Q: What does PBE give for monoclinic ordered GeS₀.₅Se₀.₅Te (space group No. 12)?
A: The mean distance from the Ge site to its 6 nearest neighbours is 2.730 Å.

Q: What does PBE give for cubic KNbH₃ (space group No. 221)?
A: The lowest optical phonon at the zone centre (negative if imaginary) is 176.3 cm⁻¹.

Task: estimate the BLYP+D3(BJ) result for berndtite (SnS₂) (space group No. 164) (remark: doubtful: it relaxed to a cell whose proportions differ from the given one's by over 8%).
Answer: computed smallest direct gap 0.803 eV
Experiment gives it a smallest direct gap of 2.88 eV (optical measurement).

Q: What does PBEsol give for tetragonal ordered Si₀.₅Ge₀.₅ (space group No. 119) (biaxial ε_∥ = -2.4%, (001) plane)?
A: The computed smallest direct gap is 0.567 eV.

Q: What does PBE give for cubic TlHg₃ (space group No. 221) (with the lattice vectors of MgHg₃)?
A: The density of states within about 0.2 eV of the Fermi level is 0.273 states/eV per atom.

Task: estimate the TPSS result for tetragonal Ge₅Sn (space group No. 119) (remark: doubtful: it includes the strain energy of another functional's geometry).
Answer: energy of formation 0.04 eV/atom

Q: What does r²SCAN give for orthorhombic CuAl₅ (space group No. 59) (at a pressure of 4.5 GPa)?
A: The density of states within about 0.4 eV of the Fermi level is 0.362 states/eV per atom.

Q: What does PBEsol give for TaNbAsP (space group Pmm2) (-1.6% uniaxial strain along [010])?
A: The longest distance from P to its first shell of neighbours is 2.540 Å and the mean transverse strain is 0.600 %.